Computed values

DFT (r2SCAN) predicts that Cr2S3O12 in R-3 has a cohesive energy of 4.66 eV per atom.
optB86b-vdW gives Nb2K4S11 in Pca21 an energy of formation of -0.99 eV per atom.
RPBE predicts that TbPO4 in I41/amd has a bulk modulus of 117 GPa.
vdW-DF-cx predicts that Be in P63/mmc has a bulk modulus of 115 GPa. In the lab, Be (P63/mmc) shows a bulk modulus of 116 GPa.
PBE+D3 gives alpha-Sm (remark: 4f moments left out) a spin moment of Sm of 0.00 μB. Experiment gives it an ordered moment of 0.1 μB (rhombohedral, for Sm).
DFT (LDA) gives LaB6 in Pm-3m a lattice constant a of 4.098 Å. In the lab, it shows a = 4.156 Å (cubic hexaboride, 300 K, neutron powder diffraction).
BLYP predicts that NaBrO3 in P213 has a volume of 16.4 Å³ per atom. Experiment gives it a volume of 15.09 Å³/atom (diffraction).
HSE06+D3 predicts that α-Sn2Hg3K2S8 has a calculated least direct gap of 2.91 eV.